Simulation summary

r2SCAN+rVV10 gives RaBaPt [P3m1] a formation energy of -0.63 eV per atom. Experiment gives Cu2Se (P21/c) a formation enthalpy of -65.7 kJ/mol, or -0.227 eV/atom (powder, 298.15 K, EMF). r²SCAN predicts that Cu2Se [P-1] has a formation energy of -0.12 eV per atom. r²SCAN predicts that CuZr4Se4S4 [F-43m] has a formation energy of -1.53 eV per atom. r²SCAN gives Th5N6 [C2/m] a formation energy of -1.73 eV per atom. revTPSS predicts that Ta4VC5 [I4/m] has a formation energy of -0.65 eV per atom. r²SCAN predicts that Cu2BeSnS4 [I-42m] has a formation energy of -0.62 eV per atom. r²SCAN predicts that β-TaON [P21/c] has a formation energy of -2.18 eV per atom. r²SCAN gives RbCa5Nb6O19 [Pmc21] a formation energy of -3.07 eV per atom. r2SCAN+rVV10 gives Cs2RbBi2Ta3O12 [P21/m] a formation energy of -2.44 eV per atom. r²SCAN gives BaPt4Cu [P-6m2] a formation energy of -0.56 eV per atom. r²SCAN gives AgTeO3 [R3] a formation energy of -0.70 eV per atom. r2SCAN+rVV10 gives NaSn2O3(OH)3 [Cm] a formation energy of -1.60 eV per atom. r²SCAN gives SmThGe2 [Cmcm] a formation energy of -0.93 eV per atom. r²SCAN gives IrTe [P63/mmc] a formation energy of 0.07 eV per atom. r2SCAN+rVV10 gives Ba4Pt2HfTiO12 [P-3m1] a formation energy of -2.72 eV per atom. r2SCAN+rVV10 predicts that ScV2Te3 [P6322] has a formation energy of -0.82 eV per atom.